Crystal, Symmetry, System, Method, Remark, Result, measured
cubic CaF2, -, under uniaxial strain of +0.5% in the [001] direction, DFT-PBEsol, without LO-TO splitting, top zone-centre optical mode 320 cm-1, "unstrained CaF2 (fluorite, Fm-3m): highest zone-centre phonon = 320 cm⁻¹ (Raman spectroscopy)"
CsCl-type LiAg, Pm-3m, -, PET-MAD-S 1.6 (machine-learned potential), -, volume per atom 15.6 Å³ per atom, volume = 15.90 Å³/atom (diffraction)
WMoGeSi, Pmm2, -, r2SCAN+SOC, -, D(E) averaged from about 0.2 eV below to about 0.2 eV above E_F 0.340 states/eV per atom; Fermi velocity averaged over the Fermi surface 4.112 10⁵ m/s, -
α-quartz SiO2, "P3_121, No. 152", "+2% biaxial strain in (0001), no Poisson relaxation", DFT-PBEsol, -, average nearest-neighbour interatomic distance 1.622 Å; shortest center-to-vertex distance in the Si coordination polyhedron 1.622 Å; maximum distance from Si to its first-shell neighbors 1.624 Å, -
tetragonal BaO2, I4/mmm, -, DFT-PBEsol, without LO-TO splitting, top zone-centre optical mode 920 cm-1, "highest zone-centre phonon = 843 cm⁻¹ (powder, Raman)"
beryllium copper sulfide BeCuS2, "P-4m2, No. 115", -, DFT (LDA), -, D(E) averaged from about 0.2 eV below to about 0.2 eV above E_F 0.510 states/eV per atom; Fermi velocity averaged over the Fermi surface 3.247 10⁵ m/s, -
Mg2Si, Fm-3m, -2.25% uniaxial strain along [110], CHGNet 0.3.0 (machine-learned potential), -, strain-induced change in total energy 0.650 meV per atom; tension-positive uniaxial stress -0.423 GPa, -
wurtzite ZnSe, -, at 2 GPa, DFT-PBE, -, direction-averaged hole mass m_h (harmonic mean) 0.272 m₀, "ZnSe (zincblende, F-43m) at ambient pressure: hole mass = 0.6 m_e"
intermetallic AgNi2Sn, "Fm-3m, No. 225", -, SCAN, -, E_f 0.00 eV per atom, -
gallium phosphide GaP, -, -0.75% (001) biaxial strain, PBE+rVV10L, -, volume per atom 20.4 Å³ per atom, unstrained GaP (F-43m): volume = 20.24 Å³/atom (diffraction)
Tl2NaRhF6, Fm-3m, -, DFT (LDA), -, average electron effective mass 0.83 m₀, -
intermetallic TiAgAl2, "P3m1, No. 156", -, rev-vdW-DF2, -, D(E) averaged from about 0.2 eV below to about 0.2 eV above E_F 0.915 states/eV per atom; Fermi velocity averaged over the Fermi surface 2.395 10⁵ m/s, -
YNi2, Fd-3m, -, DFT-PBEsol, -, lattice parameter along the a axis 7.066 Å; volumetric mass density 7.768 g cm⁻³; average nearest-neighbour interatomic distance 2.642 Å, a = 7.182 Å (C15)
antifluorite Li2O, -, -, DFT-HSE06, -, theoretical band gap 6.68 eV, band gap = 8.0 eV (single crystal)
VC2, P6/mmm, on the lattice of VB2, PET-OMat-S (machine-learned potential), without LO-TO splitting, top zone-centre optical mode 387 cm-1, -
Hf2TaC2N, "P-3m1, No. 164", -, DFT-PBE, -, volume per atom 11.9 Å³ per atom, -